PBE0-1/3 gives MgOF (C2/m) a volume of 9.7 Å³ per atom.
GGA-PBEsol predicts that vacancy-ordered double perovskite Cs2HfCl6 has a volume of 30.6 Å³ per atom.
r²SCAN gives Li2HfO3 (C2/m) a volume of 10.1 Å³ per atom.
DFT-LDA predicts that TaGaSeCl4 (C2) has a volume of 23.3 Å³ per atom.
WC predicts that In2NSb (Pmc2_1) has a volume of 24.0 Å³ per atom.
HSE predicts that Ru2Pt (R32) has a volume of 13.8 Å³ per atom.
DFT-LDA predicts that Mg4CdSe5 (R3m) has a volume of 26.3 Å³ per atom.
r²SCAN predicts that LiNbIrGa (F-43m) has a volume of 14.4 Å³ per atom.
rMS-RPBEl gives RuB2-type OsB2 a volume of 9.2 Å³ per atom. Experiment gives it a volume of 9.14 Å³/atom (diffraction).
GGA-PBEsol predicts that MgGa2 (Fd-3m) has a volume of 18.5 Å³ per atom. When MgGa2 (P63/mmc) is measured, the volume is 19.01 Å³/atom (diffraction).
r²SCAN+rVV10 predicts that MgCd2Se2Te (Cm) has a volume of 29.8 Å³ per atom.
GGA-PBEsol gives Ca3La2 (R-3m) (P = 4 GPa) a volume of 32.7 Å³ per atom.
GGA-PBEsol gives Al5C3N (P6_3mc) (-1.5% isotropic strain within the (10-10) plane) a volume of 11.1 Å³ per atom. In the lab, unstrained Al5C3N (P63mc) shows a volume of 11.22 Å³/atom (diffraction).
BLYP predicts that AgPdSn2 (P4/mmm) has a volume of 23.2 Å³ per atom.
GGA-PBEsol gives MoIrGe (F-43m) a volume of 16.9 Å³ per atom.
LAK gives TiFeCoSi (F-43m) (-0.75% isotropic strain within the (001) plane) a volume of 11.8 Å³ per atom.
rev-vdW-DF2 gives Fe3PbSn2 (P6/mmm) (remark: not the ground state) a volume of 18.1 Å³ per atom.
r²SCAN predicts that AlIn2GaO4F4 (Cm) has a volume of 13.3 Å³ per atom.
GGA-PBEsol gives La3LuNa4O4 (I4mm) a volume of 27.0 Å³ per atom.
vdW-DF-cx gives CsRbIBr (Imm2) a volume of 47.3 Å³ per atom.
PET-OMat-S (machine-learned potential) predicts that MgCd3Zn2Se6 (P3m1) has a volume of 27.3 Å³ per atom.
r²SCAN predicts that Mg2CdZnSe4 (Amm2) has a volume of 26.0 Å³ per atom.
optPBE-vdW predicts that SnSi3 (P-6m2) has a volume of 24.2 Å³ per atom.
PET-OMat-S (machine-learned potential) gives rutile HfO2 (P4_2/mnm) (+2% isotropic strain within the (001) plane) a volume of 13.1 Å³ per atom. Experimentally, unstrained HfO2 (P21/c) has a volume of 11.53 Å³/atom (diffraction).
rSCAN gives rock-salt GaN (Fm-3m) (uniaxial strain ε = +2% along [001]) a volume of 9.5 Å³ per atom. Experiment gives unstrained GaN (P63mc) a volume of 11.52 Å³/atom (diffraction).
HSE gives Ru3As7P5 (P1) a volume of 17.3 Å³ per atom.
LC-ωPBE predicts that Ag2CdGeS3Se (Cm) has a volume of 23.2 Å³ per atom.
MS-B86bl gives TaRh (P4/mmm) a volume of 15.5 Å³ per atom.
r²SCAN+D3(BJ) predicts that TeAsI (P3m1) has a volume of 31.9 Å³ per atom.
r²SCAN+SOC predicts that PtB (P6_3/mmc) has a volume of 11.0 Å³ per atom. As measured, it has a volume of 9.91 Å³/atom (diffraction).
r²SCAN gives GaAl3N3As (Cm) (P = 8 GPa) a volume of 12.6 Å³ per atom.
PET-OMat-S (machine-learned potential) gives orthorhombic Cu2GeSe3 (Imm2) (-1% biaxial strain in the (010) plane) a volume of 22.0 Å³ per atom. Experiment gives unstrained Cu2GeSe3 (Cc) a volume of 21.48 Å³/atom (293 K, diffraction).